DFT results

Al3Ga2InAs6 (space group P3m1) by DFT (r2SCAN) (remark: without LO-TO splitting) -> maximum zone-center phonon frequency (no LO-TO splitting) 382 cm-1
Zn2TiSi (space group P4/mmm), -2% (001) biaxial strain by hybrid DFT (HSE06) (remark: without LO-TO splitting) -> maximum zone-center phonon frequency (no LO-TO splitting) 364 cm-1
Zn2Pt2IrNiTa2 (space group C222), +0.8% (001) biaxial strain by DFT (r2SCAN) (remark: without LO-TO splitting) -> maximum zone-center phonon frequency (no LO-TO splitting) 223 cm-1
Ga5InN5Sb (space group P3m1) by DFT (r2SCAN) (remark: without LO-TO splitting) -> maximum zone-center phonon frequency (no LO-TO splitting) 736 cm-1
TiGeO4 (space group Cmmm), -1.5% uniaxial strain along [001] by DFT (r2SCAN) (remark: without LO-TO splitting) -> maximum zone-center phonon frequency (no LO-TO splitting) 829 cm-1
Zn2PdMo (space group P4/mmm) by PET-OMat-S (machine-learned potential) (remark: without LO-TO splitting) -> maximum zone-center phonon frequency (no LO-TO splitting) 223 cm-1
SbN9 (space group R-3) by rVV10 (remark: without LO-TO splitting) -> maximum zone-center phonon frequency (no LO-TO splitting) 2107 cm-1
3R-MoSe2, uniaxially strained by -3% along [11-20] by r2SCAN+D3(BJ) (remark: without LO-TO splitting) -> maximum zone-center phonon frequency (no LO-TO splitting) 357 cm-1; vs observed: MoSe2 (bilayer, P63/mmc): highest zone-centre phonon 354 cm⁻¹ (few layers, 2 layers, 4 K, near-resonant Raman)
Sn2ZrY3 (space group P-4m2) by PET-OMAD-S (machine-learned potential) (remark: without LO-TO splitting) -> maximum zone-center phonon frequency (no LO-TO splitting) 196 cm-1
ordered Ge0.25Sn0.75O2 (space group Pmmm) by PET-OMAD-S (machine-learned potential) (remark: without LO-TO splitting) -> maximum zone-center phonon frequency (no LO-TO splitting) 785 cm-1
SnPbSSe (space group Cm) by MACE-MPA-0 (machine-learned potential) (remark: without LO-TO splitting) -> maximum zone-center phonon frequency (no LO-TO splitting) 233 cm-1
ordered HfSe1.5Te0.5 (space group P3m1) by HSE06+D3(BJ) (remark: without LO-TO splitting) -> maximum zone-center phonon frequency (no LO-TO splitting) 237 cm-1